First-principles data

r2SCAN predicts that fluorite-type LaH2 (Fm-3m) has an electrical resistivity at 300 K of 21.1 uOhm cm. In the lab, it shows a resistivity of 30 μΩ cm (295 K).

r2SCAN gives cubic ScPdSn intermetallic (F-43m) an electrical resistivity at 300 K of 31.2 uOhm cm.

r2SCAN predicts that rhombohedral C1 F1 La2 (R-3m) has an electrical resistivity at 300 K of 31.6 uOhm cm.

r2SCAN gives BaZnGaPb2 (I4mm) an electrical resistivity at 300 K of 15.1 uOhm cm.

PBEsol predicts that Zr2InC MAX phase (P63/mmc) has an electrical resistivity at 300 K of 14.7 uOhm cm.

PBEsol gives tetragonal barium lanthanum osmium nitride (BaLaOs2N4) (P4/mmm) an electrical resistivity at 300 K of 9.2 uOhm cm.

r2SCAN gives antiperovskite La3InN (Pm-3m) an electrical resistivity at 300 K of 40.1 uOhm cm.

PBEsol gives trigonal magnesium zirconium carbide (Mg2Zr2C) (P-3m1) an electrical resistivity at 300 K of 25.8 uOhm cm.

PBEsol gives hexagonal Pt3InAl2 intermetallic (P6/mmm) an electrical resistivity at 300 K of 9.5 uOhm cm.

PBEsol predicts that tetragonal lanthanum ruthenium silicide (LaRu2Si2) (I4/mmm) has an electrical resistivity at 300 K of 15.2 uOhm cm.

r2SCAN predicts that UZr2C3 (Immm) has an electrical resistivity at 300 K of 15.7 uOhm cm.

r2SCAN predicts that SrRu2P2 (I4/mmm) has an electrical resistivity at 300 K of 23.1 uOhm cm.

r2SCAN predicts that tetragonal lithium rhodium hydride (Li2RhH2) (I4/mmm) has an electrical resistivity at 300 K of 10.8 uOhm cm.

r2SCAN gives tetragonal B2 C2 Th1 (P4/mbm) an electrical resistivity at 300 K of 18.7 uOhm cm.

PBEsol predicts that hexagonal strontium copper bromide (Sr2Cu2Br) (P-6m2) has an electrical resistivity at 300 K of 17.3 uOhm cm.

r2SCAN predicts that hexagonal thorium beryllium silicide (ThBeSi) (P63/mmc) has an electrical resistivity at 300 K of 12.0 uOhm cm.